Simulation summary

orthorhombic RhAgGeS4 [Imma, #74], conduction-band electrons by r2SCAN+SOC (remark: The undoped crystal's own electrons and holes change the coefficient by 10 μV/K or more up to 10¹⁸ per cm³ at 900 K, and the second set's often at heavier doping and lower temperature too. Those values hang on the gap, and on giving electrons and holes the same relaxation time. r2SCAN usually makes a gap too narrow. HSE06 gives these bands a gap of 1.52 eV) → Seebeck coefficient at 600 K and a carrier concentration of 1e+18 cm⁻³ -625 μV K⁻¹, Seebeck coefficient at 600 K and a carrier concentration of 1e+19 cm⁻³ -430 μV K⁻¹, Seebeck coefficient at 600 K and a carrier concentration of 1e+20 cm⁻³ -250 μV K⁻¹, Seebeck coefficient at 600 K and a carrier concentration of 1e+21 cm⁻³ -105 μV K⁻¹
monoclinic Na2Zn(SO4)2·4H2O [P21/c, #14] by DFT-r2SCAN → square root of the a-axis mean-square displacement of Na at 298 K 0.135 Å, b-axis RMS displacement of Na at 298 K 0.129 Å, Na c-axis RMS displacement at 298 K 0.121 Å, square root of the a-axis mean-square displacement of Zn at 298 K 0.113 Å, b-axis RMS displacement of Zn at 298 K 0.104 Å, Zn c-axis RMS displacement at 298 K 0.101 Å
YBi2Cu2O4Se2 [I4/mmm] by r2SCAN+rVV10 → highest lattice vibrational frequency 576 cm-1, average phonon frequency ⟨ω⟩ 228 cm-1, TD derived from the average phonon frequency 437 K, maximum phonon gap 0 cm-1, zero-point vibrational energy 42.4 meV/atom, specific heat capacity at constant volume cV (T = 298 K) 0.282 J g⁻¹ K⁻¹ [expt.: Debye temperature = 239 K (from the low-temperature heat capacity, on a polycrystal)]
orthorhombic CuGdBaTe3 [Cmcm, #63] by r2SCAN+rVV10 → closest Cu–Te contact distance 2.64 Å, closest Gd–Te contact distance 3.04 Å, closest Ba–Te contact distance 3.46 Å
orthorhombic IrBiY2O8 [Cmmm, #65], T/K = 600 by DFT-r2SCAN → phonon thermal conductivity in the a direction inside one 100 nm grain 4.4 W m⁻¹ K⁻¹, lattice thermal conductivity along the b axis within a single 100 nm grain 3.4 W m⁻¹ K⁻¹, lattice contribution to the thermal conductivity along c within one grain of size 100 nm 6.6 W m⁻¹ K⁻¹
6H-ZnSe by DFT-r2SCAN (remark: signs depend on the cell's orientation) → piezoelectric modulus e15 -0.02 C m⁻², piezoelectric modulus e31 -0.02 C m⁻², piezoelectric modulus e33 0.01 C m⁻²
orthorhombic PdZrSi [Pnma, #62], conduction-band electrons by HSE06+SOC → Seebeck coefficient at 600 K and a carrier concentration of 1e+18 cm⁻³ -9 μV K⁻¹, Seebeck coefficient at 600 K and a carrier concentration of 1e+19 cm⁻³ -11 μV K⁻¹, Seebeck coefficient at 600 K and a carrier concentration of 1e+20 cm⁻³ -24 μV K⁻¹, Seebeck coefficient at 600 K and a carrier concentration of 1e+21 cm⁻³ -48 μV K⁻¹
tetragonal Mn3O4 [I41/amd, #141] by r2SCAN+U → theoretical bandgap energy 1.44 eV